Computed values

We ran vdW-DF on ZrS2 [No. 194] and found that its volume is 24.6 Å^3/atom.
We ran r2SCAN+D3(BJ) on B1 SrSe and found that its volume is 30.4 Å^3/atom. In the lab, it shows a volume of 30.23 Å³/atom (diffraction).
When ordered CdSe0.75Te0.25 [No. 25] is calculated with PET-OMat-S (machine-learned potential), the volume is 31.4 Å^3/atom.
We ran DFT-PBEsol on hexagonal Pd2Ge [P-62m] and found that its volume is 14.7 Å^3/atom.
When In2HfSiO7 [Cm] is calculated with DFT-PBEsol, the volume is 13.5 Å^3/atom.
We ran PET-OMat-S (machine-learned potential) on Cu6AsPS8 [No. 6] and found that its volume is 18.0 Å^3/atom.
When ordered Zr0.5Ti0.5PtSi [No. 31] is calculated with DFT-PBEsol, the volume is 15.3 Å^3/atom.
We ran DFT-PBE on Li2MnCoP2 [No. 115] and found that its volume is 13.5 Å^3/atom.
When diamond-cubic Ge [Fd-3m] is calculated with DFT-r2SCAN, the volume is 22.8 Å^3/atom. Experimentally, it has a volume of 22.63 Å³/atom (diffraction).
When HfTi2VO8 [Cm] is calculated with PET-OMat-S+D3(BJ) (machine-learned potential), the volume is 12.7 Å^3/atom.
We ran DFT-PBE on trigonal Te [No. 152] and found that its volume is 35.0 Å^3/atom. In experiments on it, the volume is 33.94 Å³/atom (diffraction).
We ran PET-OMat-S (machine-learned potential) on half-Heusler LiZnAs [F-43m] and found that its volume is 17.7 Å^3/atom.
When CoNiSi4 [No. 141] is calculated with DFT-PBE, the volume is 13.1 Å^3/atom.
We ran PET-OMat-S (machine-learned potential) on A15 Nb3Bi and found that its volume is 19.6 Å^3/atom.
When tetragonal perovskite SrRuO3 [No. 140] is calculated with DFT-PBE, the volume is 12.4 Å^3/atom. Experiment gives SrRuO3 (Pnma) a volume of 12.08 Å³/atom (diffraction).
When ZnTe [F-43m] is calculated with CHGNet 0.3.0 (machine-learned potential), the volume is 29.7 Å^3/atom. In the lab, it shows a volume of 28.08 Å³/atom (diffraction).
We ran DFT-PBE on InSb [No. 123] and found that its volume is 27.8 Å^3/atom. Measurements on InSb (F-43m) find a volume of 34.12 Å³/atom (diffraction).
We ran GFN1-xTB (tight binding) on HfGeSi4N8 [No. 6] and found that its volume is 12.0 Å^3/atom.
When ordered LaNi4Al0.5Ga0.5 [No. 187] is calculated with DFT-PBEsol, the volume is 14.4 Å^3/atom.
We ran AM05 on Y2Hf2O7 [No. 12] and found that its volume is 16.0 Å^3/atom.
We ran DFT-PBE on InGa3Sb4 [P-43m] and found that its volume is 31.6 Å^3/atom.
When In2NAs [No. 156] is calculated with PET-OMat-S (machine-learned potential), the volume is 22.3 Å^3/atom.
When face-centered cubic Al is calculated with DFT-PBE, the volume is 16.5 Å^3/atom. As measured, it has a volume of 16.60 Å³/atom (diffraction).
When ordered KLiHf0.5Ti0.5N2 [No. 121] is calculated with DFT-PBE, the volume is 16.5 Å^3/atom.